Computed values

| Compound | Space group | System | Functional | Remark | Result | experiment |
|---|---|---|---|---|---|---|
| MoMnP2 | P6_3/mmc, no. 194 | - | PBEsol | - | lattice parameter along the a axis 3.204 Å; c-axis lattice parameter 11.77 Å; crystal density 6.757 g/cm^3; mean nearest-neighbour distance 2.329 Å; smallest interatomic separation 2.292 Å | - |
| neptunium diboride | P6/mmm, no. 191 | - | PBEsol | - | lattice parameter along the a axis 3.021 Å; c-axis lattice parameter 3.958 Å | a = 3.165, c = 3.975 Å (diffraction) |
| Li4Sr3Ge2N6 | C2/m | - | HSE06 | - | lattice parameter along the a axis 6.120 Å; cell parameter along the b axis 10.00 Å; c-axis lattice parameter 6.293 Å | a = 6.14, b = 10.021, c = 6.313 Å (single crystal, on the paper's own axes) |
| AlPt2Y | P6_3/mmc, no. 194 | - | r2SCAN | - | lattice parameter along the a axis 4.312 Å; c-axis lattice parameter 9.261 Å; crystal density 11.27 g/cm^3; mean nearest-neighbour distance 2.686 Å; smallest interatomic separation 2.602 Å | - |
| cesium trichlorocobaltate(II) | P6_3/mmc, no. 194 | - | PBEsol | - | lattice parameter along the a axis 7.128 Å; c-axis lattice parameter 5.781 Å | a = 7.19, c = 6.03 Å (hexagonal, CsNiCl3 type) |
| 2H-niobium(IV) selenide | - | - | r2SCAN+D3(BJ) | - | lattice parameter along the a axis 3.457 Å; c-axis lattice parameter 12.92 Å | a = 3.44 Å |
| FeNaGe2O6 | C2/c, no. 15 | - | HSE06 | not the ground state | lattice parameter along the a axis 10.09 Å; cell parameter along the b axis 8.936 Å; c-axis lattice parameter 5.548 Å; crystal density 4.474 g/cm^3; mean nearest-neighbour distance 1.822 Å; angle between the a and c axes of the conventional cell 108.2 deg | a = 10.009, b = 8.912, c = 5.509 Å (150 K, powder diffraction, on the paper's own axes) |
| AgYCa2Se4 | P2/m, no. 10 | substitutional bromine on the selenium site (next to 2 Ag, 3 Ca and 1 Y), substituted fraction x = 1/16 | r2SCAN | - | lattice parameter along the a axis 7.170 Å; cell parameter along the b axis 4.154 Å; c-axis lattice parameter 7.179 Å; average distance from the impurity site to the 6 nearest atoms 3.118 Å; volume change per atom 0.089 % | - |
| SnIr | P-3m1, no. 164 | substitutional hafnium on the tin site, substituted fraction x = 1/18 | r2SCAN | - | lattice parameter along the a axis 3.992 Å; c-axis lattice parameter 5.635 Å; average distance from the impurity site to the 6 nearest atoms 2.724 Å; volume change per atom 0.142 % | - |
| AlTi4CN2 | P6_3/mmc, no. 194 | substitutional lead on the aluminum site, with 25% lead | r2SCAN | - | lattice parameter along the a axis 3.024 Å; c-axis lattice parameter 23.57 Å; average distance from the impurity site to the 12 nearest atoms 3.005 Å; volume change per atom 1.839 % | - |
| LaAuCuGa2 | P4/nmm | - | r2SCAN | - | lattice parameter along the a axis 4.356 Å; c-axis lattice parameter 10.24 Å; crystal density 9.204 g/cm^3; mean nearest-neighbour distance 2.650 Å; smallest interatomic separation 2.412 Å | - |
| MoZrTi2C4 | R3m, no. 160 | substitutional lutetium on the zirconium site, substituted fraction x = 1/4 | r2SCAN | - | lattice parameter along the a axis 3.130 Å; c-axis lattice parameter 30.83 Å; average distance from the impurity site to the 6 nearest atoms 2.322 Å; volume change per atom 0.340 % | - |
| InNi2Pu2 | P4/mbm, no. 127 | - | PBEsol | not the ground state | lattice parameter along the a axis 7.092 Å; c-axis lattice parameter 3.752 Å | - |
| Ni3Pd2Co2 | R3m, no. 160 | substitutional rhodium on the cobalt site (next to 6 Co, 3 Ni and 3 Pd), with 12.5% rhodium | r2SCAN | - | lattice parameter along the a axis 2.592 Å; c-axis lattice parameter 44.04 Å; average distance from the impurity site to the 12 nearest atoms 2.599 Å; volume change per atom 1.041 % | - |
| Zr3GeO8 | Fmm2, no. 42 | substitutional sulfur on the oxygen site (3-fold site), substituted fraction x = 1/16 | HSE06 | - | lattice parameter along the a axis 5.088 Å; c-axis lattice parameter 11.02 Å; average distance from the impurity site to the 3 nearest atoms 2.492 Å; volume change per atom 7.459 % | - |
| LaCa4B3O10 | Cm, no. 8 | substitutional sulfur on the oxygen site (site 2 of 6), with 10% sulfur | HSE06 | - | lattice parameter along the a axis 8.581 Å; cell parameter along the b axis 15.83 Å; c-axis lattice parameter 3.710 Å; avg. dopant–NN distance 1.869 Å; volume change per atom 6.454 % | - |
| PbGeO4 | Pnc2 | - | r2SCAN | doubtful: two programs disagree under PBEsol | lattice parameter along the a axis 5.104 Å | - |
| Ga5In3P8 | Fmm2, no. 42 | substitutional silicon on the gallium site (site 3 of 4), with 10% silicon | r2SCAN | - | lattice parameter along the a axis 7.987 Å; cell parameter along the b axis 7.968 Å; c-axis lattice parameter 22.21 Å; average distance from the impurity site to the 4 nearest atoms 2.293 Å; volume change per atom -0.265 % | - |
| Zn2Cd5Te7 | R3m, no. 160 | substitutional bismuth on the tellurium site (site 5 of 7), substituted fraction x = 1/21 | r2SCAN | - | lattice parameter along the a axis 4.533 Å; c-axis lattice parameter 78.77 Å; average distance from the impurity site to the 4 nearest atoms 2.839 Å; volume change per atom 0.221 % | - |
| β-manganese(II) tetraborate | - | substitutional tin on the boron site (site 1 of 2), substituted fraction x = 1/16 | r2SCAN | - | lattice parameter along the a axis 10.98 Å; cell parameter along the b axis 6.717 Å; c-axis lattice parameter 5.411 Å; average distance from the impurity site to the 4 nearest atoms 2.007 Å; volume change per atom 6.110 % | - |
| δ-strontium metasilicate | - | - | HSE06 | - | lattice parameter along the a axis 6.967 Å; cell parameter along the b axis 6.981 Å; c-axis lattice parameter 9.749 Å | a = 6.874, b = 6.894, c = 9.717 Å (on the paper's own axes) |
| MoTa3S6Se2 | Imm2, no. 44 | - | r2SCAN+D3(BJ) | - | lattice parameter along the a axis 3.321 Å; cell parameter along the b axis 24.54 Å; c-axis lattice parameter 5.756 Å | - |
| SnGe3C2 | P3m1, no. 156 | - | r2SCAN | - | lattice parameter along the a axis 3.611 Å; c-axis lattice parameter 9.025 Å; crystal density 5.877 g/cm^3; mean nearest-neighbour distance 2.051 Å; smallest interatomic separation 1.976 Å | - |
| NiPt3Fe4 | P4/mmm, no. 123 | - | PBEsol | - | lattice parameter along the a axis 2.652 Å; c-axis lattice parameter 14.57 Å; crystal density 14.05 g/cm^3; mean nearest-neighbour distance 2.592 Å; smallest interatomic separation 2.491 Å | - |